Simulation summary

Crystal; Space group; System; expt.; Method; Remark; Result
CdCN2 (cadmium cyanamide); R-3m; -1.6% biaxial strain in the (0001) plane; -; r2SCAN meta-GGA; -; calculated direct gap E_g,dir 2.859 eV
C4H4O2; P21; +3% biaxial strain in the (001) plane, other dimensions held; -; PBEsol+D3; -; calculated direct gap E_g,dir 3.693 eV
O8 Pb3 Sr2; C2/m; -; -; evGW@r2SCAN; -; calculated direct gap E_g,dir 3.171 eV
As2 Cd1 Mg2 O8; P-1; on the lattice of Mg2CuAs2O8; -; MN12-SX; -; calculated direct gap E_g,dir 4.656 eV
In1 O4 W1; P-3m1; -3% biaxial strain in the (10-10) plane, other dimensions held; -; r2SCANh; -; calculated direct gap E_g,dir 4.612 eV
Cd3 S4 Zn1; P-43m; -; -; vdW-DF3-opt1; -; calculated direct gap E_g,dir 1.095 eV
AgAlSe2; P3m1; -; AgAlSe2 (I-42d): band gap = 2.7 eV (powder, diffuse reflectance); DD-r2SCANH; -; calculated direct gap E_g,dir 2.136 eV
GaNbO4; C2/m; +1.5% uniaxial strain along [100], other dimensions held; -; HSE06 hybrid DFT; -; "calculated direct gap E_g,dir 5.510 eV; ΔE vs. the undeformed cell 2.063 meV/atom; σ_uniaxial (tensile > 0) 3.766 GPa"
Cd1 Cs4 Mg1 Si2; C2/m; -; -; r2SCAN+rVV10; -; calculated direct gap E_g,dir 0.440 eV
C8H9NOS; P-1; at 1.5 GPa; -; GW (G0W0 from r2SCAN); -; calculated direct gap E_g,dir 5.751 eV
tetragonal CHN; I4mm; at 1 GPa; -; r2SCAN+D4; -; calculated direct gap E_g,dir 6.825 eV
Cl1 Ga1 S1; R3m; on the lattice of AlSCl; -; rev-vdW-DF2; -; calculated direct gap E_g,dir 2.482 eV
C6H4F4Br2N2; P-1; -; -; RS-DDH; -; calculated direct gap E_g,dir 6.844 eV
MgAl10O16; R3m; -1.6% uniaxial strain along [1-100]; -; GW (G0W0 from r2SCAN); -; calculated direct gap E_g,dir 7.762 eV
B3 Ga4 N7; R3; -; -; DD-r2SCANH; -; calculated direct gap E_g,dir 5.477 eV
Al6Si5; R-3c; at 10 GPa; -; DFT (PBEsol); -; calculated direct gap E_g,dir 0.955 eV
Ba2 Bi1 Br1; R-3m; -; -; HSE06 hybrid DFT; -; calculated direct gap E_g,dir 1.585 eV
Hf3 O8 Ti1; Cmmm; -; -; GW (G0W0 from r2SCAN); -; calculated direct gap E_g,dir 3.206 eV
Ag2 S3 Si1; P21/c; +3% uniaxial strain along [010]; -; DFT (PBEsol); -; calculated direct gap E_g,dir 1.438 eV
Ag2 Mg1 O4 Si1; I-4; at 6 GPa; -; DD-RSH-CAM; -; calculated direct gap E_g,dir 4.305 eV
ε-bismuth oxide; -; -; Bi2O3 (β, tetragonal, P-421c): band gap = 2.58 eV; CAM-B3LYP; -; calculated direct gap E_g,dir 6.087 eV
tetragonal calcium titanate perovskite; -; -3% biaxial strain in the (001) plane; unstrained CaTiO3 (orthorhombic perovskite, Pnma): smallest direct gap = 3.5 eV (Gamma-Gamma, approximate); AM05; -; calculated direct gap E_g,dir 2.305 eV
C6 Cl4 Ru2 S6; C2/m; at 2 GPa; -; HSE06 hybrid DFT; -; "calculated direct gap E_g,dir 2.986 eV; m_h* (harmonic average over directions) 1.043 m_e"
Mg1 Pb4 S3 Se2; I4mm; +3% shear strain between [100] and [001]; -; HSE06 hybrid DFT; doubtful: the cells may differ in a second way, such as a distortion that only some of them made, so their differences needn't come from the stated change; "calculated direct gap E_g,dir 1.132 eV; ΔE vs. the undeformed cell -1.069 meV/atom; shear component of the stress tensor 0.106 GPa"
Al1 O6 Sc1 Zn3; R3m; at 3 GPa; -; GW (G0W0 from r2SCAN); -; calculated direct gap E_g,dir 4.223 eV
Cl1 H3 Li1 N1; P21; -; -; HSE06+D3; -; "calculated direct gap E_g,dir 6.581 eV; m_h* (harmonic average over directions) 1.755 m_e"
Al1 Ba1 Ge1 H1; P3m1; +0.5% uniaxial strain along [0001]; -; DFT (PBEsol); -; calculated direct gap E_g,dir 1.184 eV
Ag2 S1 Se3 Si1 Zn1; Cm; +1.2% biaxial strain in the (001) plane; -; GW (G0W0 from r2SCAN); -; calculated direct gap E_g,dir 1.869 eV
MgSnF6 (magnesium hexafluorostannate); P312; -; -; WC; -; calculated direct gap E_g,dir 5.226 eV
Na2 Nb1 O4 Tl1; I-42m; +2% biaxial strain in the (110) plane, other dimensions held; -; r2SCAN meta-GGA; -; calculated direct gap E_g,dir 3.998 eV
F6 Ge1 Zr1; Cmme; -; -; r2SCAN meta-GGA; -; calculated direct gap E_g,dir 4.924 eV
SO2; P1; -; -; r2SCAN+D3(BJ); -; calculated direct gap E_g,dir 3.349 eV